{"compound": "intermetallic Ni₂AuIn₄", "space_group": "R-3m", "system": "(10-11) surface plane, d_slab = 7.2 Å", "method": "PBEsol", "density of states within about 0.2 eV of the Fermi energy [states/eV per atom]": 0.585}
{"compound": "Ge₄Si₃", "space_group": "Cm", "system": "C incorporated on the Ge sublattice (CGe) (site 6 of 8), 1 out of 24", "method": "DD-RSH-CAM", "calculated largest eigenvalue gap in the neighborhood of the Fermi level [eV]": 1.018, "calculated HOMO-LUMO energy gap ΔE_HL [eV]": 1.018}
{"compound": "strontium copper cobalt fluoride (SrCuCo₂F₈)", "space_group": "Cmmm", "system": "(010) surface plane, d_slab = 10.8 Å", "method": "PBEsol", "remark": "doubtful: the cell isn't fully relaxed", "WF [eV]": 5.5}
{"compound": "intermetallic FeCo₆Pd", "space_group": "P3m1", "system": "(11-20) surface plane, d_slab = 6.3 Å", "method": "r2SCAN", "γ_surf [J/m^2]": 2.1}
{"compound": "InGa4BP6", "space_group": "P3m1", "system": "neutral P-on-Ga antisite (site 3 of 4), 48-atom cell, from the pure elements", "method": "r2SCAN+rVV10", "defect formation energy [eV]": 3.1}
{"compound": "Hf4GeC2Bi", "space_group": "P-6m2", "system": "Si substituting for Ge, 1 in 4", "method": "HSE06", "energy of substitution [eV]": 0.2}
{"compound": "tantalum(IV) sulfide", "space_group": "R-3m", "system": "Te incorporated on the S sublattice (TeS) (site 2 of 2), 1 out of 16", "method": "r2SCAN", "remark": "doubtful: it includes the strain energy of another functional's geometry", "energy of substitution [eV]": 1.4}
{"compound": "sodium lithium telluride (NaLiTe)", "space_group": "P4/nmm", "system": "(100) surface plane, d_slab = 11.2 Å", "method": "HSE06", "calculated minimum vertical band gap [eV]": 2.646}
{"compound": "intermetallic V₂CoOs", "space_group": "P4/mmm", "method": "PBEsol", "mass per unit volume [g/cc]": 11.53, "mean nearest-neighbour distance [Å]": 2.542, "average bond length from Co to its 8 closest atoms [Å]": 2.542, "average bond length from Os to its 8 closest atoms [Å]": 2.542}
{"compound": "corundum-type titanium sesquioxide", "system": "In incorporated on the Ti sublattice (InTi), 1 out of 16", "method": "r2SCAN", "density of states within about 0.4 eV of the Fermi energy [states/eV per atom]": 0.488}
{"compound": "hexagonal WO3", "space_group": "P6/mmm", "system": "Mn substituting for W, 1 in 6", "method": "r2SCAN", "calculated largest eigenvalue gap in the neighborhood of the Fermi level [eV]": 0.683, "calculated HOMO-LUMO energy gap ΔE_HL [eV]": 0.000, "experiment": "WO3 (hexagonal, P6/mmm): band gap = 2.74 eV (nanostructure, UV-vis diffuse reflectance)"}
{"compound": "Hg₃SeTe₂", "space_group": "Imm2", "method": "PET-OMAD-S (machine-learned potential)", "enthalpy of formation [eV/atom]": -0.2}
{"compound": "intermetallic FeCoPt₃Ni₄", "space_group": "Cm", "method": "r2SCAN", "enthalpy of formation [eV/atom]": -0.2}
{"compound": "rubidium manganese mercury chloride (Rb₂MnHgCl₆)", "space_group": "Fm-3m", "system": "(100) surface plane, d_slab = 14.4 Å", "method": "PBEsol", "remark": "not the ground state; doubtful: the gap is so narrow that the bands may be crossed or inverted", "calculated band gap E_g [eV]": 0.1}
{"compound": "Al₂Ga₂NP₃", "space_group": "R3m", "method": "HSE06", "calculated minimum vertical band gap [eV]": 0.737}
{"compound": "indium bismuth telluride (In₂BiTe)", "space_group": "Cmcm", "system": "(001) surface plane, d_slab = 15.3 Å", "method": "PBEsol", "γ_surf [J/m^2]": 0.3}
{"compound": "Au6AgSn8", "space_group": "R-3", "system": "(10-11) surface, 13.1 Å film", "method": "rev-vdW-DF2", "remark": "doubtful", "density of states within about 0.2 eV of the Fermi energy [states/eV per atom]": 0.386}
{"compound": "BaAg2InSn", "space_group": "Imm2", "system": "(010) surface, 9.6 Å film", "method": "r2SCAN", "γ_surf [J/m^2]": 0.7}
{"compound": "delafossite silver indium oxide", "space_group": "R-3m", "system": "Cr incorporated on the Ag sublattice (CrAg), dopant: Cr, 25%", "method": "SOGGA", "remark": "doubtful: the moment doesn't fit the electron count, so bands are partly filled on this k-mesh", "net magnetic moment of the simulation cell (spin only) [μB]": 4.76, "max. atomic spin moment m_s [μB]": 3.819}
{"compound": "MoS₂Se₂Ti", "space_group": "P3m1", "system": "neutral Mo vacancy defect (VMo), relative to the pure elements, supercell of 24 atoms", "method": "LDA", "remark": "doubtful: it includes the strain energy of another functional's geometry", "defect formation energy [eV]": 5.5}
{"compound": "ytterbium nickel borocarbide", "space_group": "I4/mmm", "method": "r2SCAN", "remark": "doubtful", "density of states within about 0.4 eV of the Fermi energy [states/eV per atom]": 1.649}
{"compound": "thallium gold iodide (TlAuI₆)", "space_group": "C2/m", "system": "(010) surface plane, d_slab = 11.2 Å", "method": "r2SCAN", "γ_surf [J/m^2]": 0.1}
{"compound": "KAlS2", "space_group": "C2", "system": "neutral K interstitial, 32-atom cell", "method": "rMS-RPBEl", "remark": "doubtful", "net magnetic moment of the simulation cell (spin only) [μB]": 0.994}
{"compound": "intermetallic ScPt₄Al₃", "space_group": "R-3m", "system": "neutral Sc vacancy defect (VSc), supercell of 32 atoms", "method": "r2SCAN+SOC", "density of states within about 0.4 eV of the Fermi energy [states/eV per atom]": 0.335}